When diyttrium carbide electride (biaxial ε∥ = +1.5%, (10-10) plane) is calculated with SevenNet-l3i5 (machine-learned potential), the average volume per atom is 23.7 Å^3/atom. In experiments on unstrained Y2C (R-3m), the volume is 22.71 Å³/atom (diffraction).

We ran SCAN+rVV10 on tetragonal AgCuBi (space group I4/mmm) (uniaxial [100] strain of -2.4%) and found that its average volume per atom is 19.4 Å^3/atom.

We ran AM05 on tetragonal CrRu2ZnN (space group P4/mmm) and found that its average volume per atom is 12.0 Å^3/atom.

When N-niobium(V) oxide is calculated with PET-MAD-S 1.6 (machine-learned potential), the average volume per atom is 14.1 Å^3/atom. In experiments on Nb2O5 (C2/c), the volume is 11.91 Å³/atom (diffraction).

We ran HSE03 on tetragonal Fe2CoGe (space group P4/mmm) (remark: doubtful) and found that its average volume per atom is 12.9 Å^3/atom.

We ran rVV10 on triclinic C17H15NO4 (space group P1) (remark: doubtful: the cell isn't fully relaxed) and found that its average volume per atom is 9.2 Å^3/atom. Experimentally, it has a volume of 10.02 Å³/atom (293 K, diffraction).

We ran r2SCAN+D3(BJ) on Ga2TeS (space group P-3m1) and found that its average volume per atom is 25.8 Å^3/atom.

We ran r2SCAN on monoclinic CoNi4Si10 (space group C2/m) (uniaxial [001] strain of -3%) and found that its average volume per atom is 12.6 Å^3/atom.